Simulation summary

## AgCo, thin film exposing the (11-20) face, about 8 Å thick, with Al for the outermost Ag
PBEsol results
electronic density of states near the Fermi level (within about 0.2 eV): 0.806 states/eV per atom
spin polarisation of the electronic states near the Fermi level: -63.68 %
highest spin magnetic moment among all atomic sites: 1.771 μB

## PtSn4-type Sn4Ir(110), 5.6 Å film
RPBE results
electronic density of states near the Fermi level (within about 0.2 eV): 0.542 states/eV per atom

## monoclinic CuAuHf4(100) (C2/m), 11.4 Å film
revPBE results
electronic density of states near the Fermi level (within about 0.2 eV): 1.576 states/eV per atom

## trigonal Ni2CoSi6(11-20) (P-3m1), 5.7 Å film
WC results
electronic density of states near the Fermi level (within about 0.2 eV): 0.531 states/eV per atom

## HfNi2Sb (P63/mmc), (10-10) surface, 7.3 Å film
RPBE results
electronic density of states near the Fermi level (within about 0.2 eV): 0.600 states/eV per atom

## tetragonal Bi3AlGa2 (I-4m2)
PBE results
remark: doubtful
electronic density of states near the Fermi level (within about 0.2 eV): 0.058 states/eV per atom

## rhombohedral InAuTe2 (R3m)
PBE results
electronic density of states near the Fermi level (within about 0.2 eV): 0.228 states/eV per atom
average vF: 4.326 10⁵ m/s

## hexagonal PbAgY(10-10) (P-62m), 19.6 Å film
LDA results
electronic density of states near the Fermi level (within about 0.2 eV): 0.259 states/eV per atom

## W, thin film exposing the (001) face, about 14 Å thick, with Ta for the outermost W
PBE results
electronic density of states near the Fermi level (within about 0.2 eV): 0.910 states/eV per atom

## PbO-type FeTe, free-standing 2D crystal, 3 layers
optB88-vdW results
electronic density of states near the Fermi level (within about 0.2 eV): 0.655 states/eV per atom
spin polarisation of the electronic states near the Fermi level: 12.80 %
highest spin magnetic moment among all atomic sites: 2.212 μB

## PdNiGe2 (Pmn21), (010) surface, 11.2 Å film
PBE results
electronic density of states near the Fermi level (within about 0.2 eV): 0.453 states/eV per atom

## orthorhombic MnP
PBE results
electronic density of states near the Fermi level (within about 0.2 eV): 0.516 states/eV per atom
spin polarisation of the electronic states near the Fermi level: -49.24 %
highest spin magnetic moment among all atomic sites: 1.478 μB
experimental value: ordered moment 1.3 μB (for Mn)

## hexagonal PdMnGe(10-10) (P-62m), 4.0 Å film
LDA results
electronic density of states near the Fermi level (within about 0.2 eV): 0.691 states/eV per atom
spin polarisation of the electronic states near the Fermi level: -40.04 %
highest spin magnetic moment among all atomic sites: 3.476 μB

## WMoSi4 (C2/m), (100) surface, 3.9 Å film
PBE results
electronic density of states near the Fermi level (within about 0.2 eV): 1.109 states/eV per atom

## monoclinic ordered Hf0.5Zr0.5Se3 (Pm), free-standing 2D crystal, 2 layers
LDA results
remark: doubtful
electronic density of states near the Fermi level (within about 0.2 eV): 0.143 states/eV per atom

## orthorhombic WTi(100) (Cmmm), 11.0 Å film
r²SCAN results
electronic density of states near the Fermi level (within about 0.2 eV): 1.204 states/eV per atom

## K (Im-3m), (001) surface, 7.8 Å film
PBEsol results
remark: doubtful
electronic density of states near the Fermi level (within about 0.2 eV): 0.900 states/eV per atom

## 3R-NbS2 (R3m), free-standing 2D crystal, 1 layer
PBEsol results
electronic density of states near the Fermi level (within about 0.2 eV): 0.905 states/eV per atom

## hexagonal Laves phase Os2Y(10-10), 13.6 Å film
PBEsol results
electronic density of states near the Fermi level (within about 0.2 eV): 1.179 states/eV per atom

## monoclinic Si5C3 (Cm)
PBE+D3(BJ) results
electronic density of states near the Fermi level (within about 0.2 eV): 0.120 states/eV per atom

## monoclinic Hf6C5(110) (C2/m), 14.0 Å film
r²SCAN results
electronic density of states near the Fermi level (within about 0.2 eV): 0.336 states/eV per atom

## trigonal Co9NbTa2(0001) (P-3m1), 6.3 Å film
PBE results
electronic density of states near the Fermi level (within about 0.2 eV): 1.788 states/eV per atom

## ScGe (Cmcm), (001) surface, 5.6 Å film
PBEsol results
electronic density of states near the Fermi level (within about 0.2 eV): 1.039 states/eV per atom

## tetragonal InSb (P4/nmm), free-standing 2D crystal, 1 layer
PBE+D3(BJ) results
remark: doubtful: the k-mesh, or the interpolation on it, may be too coarse
electronic density of states near the Fermi level (within about 0.2 eV): 0.212 states/eV per atom